Computed values

trigonal HfSSe (P-3m1, No. 164), ordering with P-3m1 symmetry, 25% of pairs unlike | optB88-vdW | cell volume per atom: 23.6 Å3/atom
cubic CoTiF₆ (Fm-3m, No. 225) | r²SCAN (remark: not the ground state) | cell volume per atom: 14.4 Å3/atom
sillimanite (Al2SiO5) (Pnma), +3% biaxial strain in the (100) plane | rigid-ion Morse (force field) | cell volume per atom: 10.3 Å3/atom; vs expt.: unstrained Al2SiO5 (Pnma): volume = 10.37 Å³/atom (diffraction)
orthorhombic CdZnSiTe₄ (Aem2, No. 39) | GGA-PBEsol | cell volume per atom: 31.3 Å3/atom
hexagonal BaScIr₆Si₄ (P6/mmm, No. 191), 3 GPa | PET-OMat-S (machine-learned potential) | cell volume per atom: 16.7 Å3/atom
orthorhombic SnSiGe₂ (Fmm2, No. 42) | GGA-PBEsol | cell volume per atom: 26.2 Å3/atom
cubic Gd₄CoGa₁₂ (Im-3m, No. 229) | PBE+U | cell volume per atom: 19.0 Å3/atom
orthorhombic RuNbO₄ (Cmmm, No. 65) | GGA-PBEsol | cell volume per atom: 11.0 Å3/atom
tetragonal PbGa₂Te₄ (I-4m2, No. 119), 3 GPa | revPBE | cell volume per atom: 30.5 Å3/atom
rock-salt InSe (Fm-3m) | GGA-PBE | cell volume per atom: 26.2 Å3/atom
orthorhombic Na₄Fe₃ZnAs₄ (Pmm2, No. 25), +1% uniaxial strain parallel to [100] | PET-OMat-S (machine-learned potential) | cell volume per atom: 19.0 Å3/atom
orthorhombic TiNbGe₂ (Cmmm, No. 65), biaxially strained by -1% in the (001) plane | GGA-PBE | cell volume per atom: 16.5 Å3/atom
ScAlO3 (R-3) | LDA | cell volume per atom: 9.8 Å3/atom; vs expt.: ScAlO3 (Pnma): volume = 9.30 Å³/atom (283 K, diffraction)
monoclinic Ge₆Sn₂Se₇Te (Pm, No. 6), biaxially strained by +3% in the (001) plane | MACE-MPA-0 (machine-learned potential) | cell volume per atom: 25.3 Å3/atom
monoclinic HfZr₃C₂N₂ (Cm, No. 8) | PET-MAD-S 1.6 (machine-learned potential) | cell volume per atom: 12.5 Å3/atom
wurtzite InN (P63mc) | PET-MAD-S 1.6 (machine-learned potential) | cell volume per atom: 15.5 Å3/atom; vs expt.: volume = 15.39 Å³/atom (diffraction)
zinc-blende GeC (F-43m, No. 216), biaxially strained by -2% in the (001) plane | revPBE+D3(BJ) | cell volume per atom: 11.5 Å3/atom
monoclinic W₂Mo₂S₅Te₃ (Cm, No. 8) | PET-OMat-S+D3(BJ) (machine-learned potential) | cell volume per atom: 20.9 Å3/atom
trigonal ThZr₂O₆ (P-31m, No. 162) | GGA-PBEsol | cell volume per atom: 14.1 Å3/atom
Fe2Sb (P4/nmm) | GGA-PBEsol | cell volume per atom: 15.1 Å3/atom
rhombohedral CdInAlO₄ (R3m, No. 160), -0.5% uniaxial strain parallel to [0001] | MACE-MPA-0 (machine-learned potential) | cell volume per atom: 12.7 Å3/atom
Zn2SSe (P3m1), +2% biaxial strain in the (11-20) plane | GGA-PBEsol | cell volume per atom: 21.2 Å3/atom
alpha-quartz-type GaAsO₄ | GGA-PBEsol | cell volume per atom: 13.8 Å3/atom; vs expt.: volume = 13.61 Å³/atom (173 K, diffraction)
MnTi₂O₄ spinel, +1% uniaxial strain parallel to [110] | GGA-PBEsol | cell volume per atom: 10.9 Å3/atom
monoclinic SnSi₇C₈ (Cm, No. 8) | PET-OMat-S (machine-learned potential) | cell volume per atom: 11.2 Å3/atom
rock-salt TaC (Fm-3m, No. 225) | MS2 | cell volume per atom: 11.0 Å3/atom; vs expt.: volume = 11.04 Å³/atom (diffraction)
orthorhombic InSb (Pmmn, No. 59) | GGA-PBE | cell volume per atom: 28.9 Å3/atom; vs expt.: InSb (F-43m): volume = 34.12 Å³/atom (diffraction)
LaSn2TaO6 (C2/m) | GGA-PBE | cell volume per atom: 16.0 Å3/atom
orthorhombic MnCoPtNi (Pmmm, No. 47), biaxially strained by -1.5% in the (001) plane | SevenNet-0 (machine-learned potential) | cell volume per atom: 12.3 Å3/atom
rhombohedral GeSi₆ (R3m, No. 160) | Tersoff (force field) | cell volume per atom: 20.4 Å3/atom
tetragonal InAlO₃ (I4/mcm, No. 140) | SevenNet-0 (machine-learned potential) | cell volume per atom: 10.5 Å3/atom
orthorhombic NbWMo₂Se₈ (Pmm2, No. 25), biaxially strained by -0.8% in the (010) plane | GFN1-xTB (tight binding) | cell volume per atom: 18.7 Å3/atom